Calculated properties

[r2SCAN] Li4Sr3SnGeN6 in Cm: maximum zone-centre vibrational frequency of the computational cell = 735.4 cm^-1
[r2SCAN+D4] GaN (gallium nitride) in R3m, +1.6% equibiaxial strain in (0001): mean atomic volume = 12 Å^3/atom; vs measured: unstrained GaN (P63mc): volume 11.52 Å³/atom (diffraction)
[vdW-DF3-opt1] Zr4GaC2S in P-6m2: E_form = -1.2 eV per atom
[r2SCAN+SOC] B2 ZrZn (remark: doubtful): Fermi-surface average of vF = 2.779 10⁵ m/s
[PET-MAD-S 1.6 (machine-learned potential)] Zr3Ti6CN2 in C2/m, +2.4% biaxial strain in the (001) plane, other dimensions held: min. optical phonon freq. at Γ (imag. as negative) = 124.5 cm^-1
[mBEEF] Zn2RuGa3 in R-3m: density of electronic states g(E) within roughly 0.2 eV on either side of the Fermi level = 0.232 states/eV per atom
[r2SCAN] Zn5STe4 in I-4: E_form = -0.6 eV per atom
[PBEsol] Ba2LuPO6 in Fm-3m, at the lattice parameters of Ba2LuSbO6 (remark: without LO-TO splitting): highest-frequency Γ mode without LO–TO splitting = 596 cm^-1
[HSE06] MgNb2O6 (magnesium niobate) in C2/m: E_form = -2.8 eV per atom; vs measured: MgNb2O6 (Pbcn): formation enthalpy -2576 kJ/mol (powder, DSC heat of reaction of MgO with Nb2O5)
[r2SCAN] Al2Pt in I4/mcm, on the lattice of Al2Cu: c-axis resistivity–mean free path product = 11.90 10⁻¹⁶ Ω m²
[PET-OMAD-S (machine-learned potential)] Hg2SeTe in P3m1, +2.25% axial strain in the [1-100] direction: min. optical phonon freq. at Γ (imag. as negative) = 14.26 cm^-1
[r2SCAN] HfInS2 in R-3m: density of electronic states g(E) within roughly 0.2 eV on either side of the Fermi level = 0.389 states/eV per atom, Fermi-surface average of vF = 6.105 10⁵ m/s, direction-averaged ωp = 4.327 eV, in-plane Drude plasma frequency = 5.115 eV, free-carrier plasma energy in the c direction = 1.959 eV, orientation-averaged ρλ product = 18.78 10⁻¹⁶ Ω m²
[PBEsol] CaAl2GaSi in I4mm, at the lattice parameters of BaAl2GaSi (remark: without LO-TO splitting): highest-frequency Γ mode without LO–TO splitting = 312 cm^-1
[PET-OMAD-S (machine-learned potential)] Ca2PtSn in P4/mmm: min. optical phonon freq. at Γ (imag. as negative) = 68.81 cm^-1
[r2SCAN+D3(BJ)] BSe in R-3m, at 0.5 GPa: min. optical phonon freq. at Γ (imag. as negative) = 133.2 cm^-1
[r2SCAN] zinc-blende BeSe in F-43m: calculated minimum vertical band gap = 5.019 eV; vs measured: smallest direct gap 5.5 eV (zincblende, direct gap at zone centre)
[PBEsol] CsRbK2OI2 in I4mm: CBM effective mass = 0.33 m_e
[PBEsol] YRuAl in P-6m2: density of electronic states g(E) within roughly 0.2 eV on either side of the Fermi level = 0.644 states/eV per atom, Fermi-surface average of vF = 4.759 10⁵ m/s, Voigt–Reuss–Hill shear modulus = 35.55 GPa, isotropic Young's modulus in the Voigt–Reuss–Hill (VRH) scheme = 96.08 GPa, elastic modulus C11 = 189.9 GPa, elastic modulus C12 = 131.7 GPa
[r2SCAN] TlHGeF6 in P1 (remark: doubtful: it includes the strain energy of another functional's geometry): E_form = -2.3 eV per atom
[r2SCAN] TaNbMo10 in C2/m: density = 10.68 g/cm3, ⟨dNN⟩ = 2.735 Å, cell length a = 8.978 Å, cell parameter along the b axis = 8.971 Å, cell parameter along the c axis = 5.258 Å, lattice parameter β (conventional cell) = 115.1 deg
[r2SCAN+SOC] HfZr3Pd2 in P4mm: mean atomic volume = 20 Å^3/atom
[r2SCAN] Fr2ScInI6 in Fm-3m: E_form = -1.5 eV per atom
[r2SCAN+D3(BJ)] C2MgN2S2 in P21/c: hole conductivity effective mass (directional harmonic mean) = 2.216 m_e
[r2SCAN] half-Heusler HfPdSn, +2.4% equibiaxial strain in (111): mean atomic volume = 22 Å^3/atom; vs measured: unstrained HfPdSn (F-43m): volume 20.83 Å³/atom (diffraction)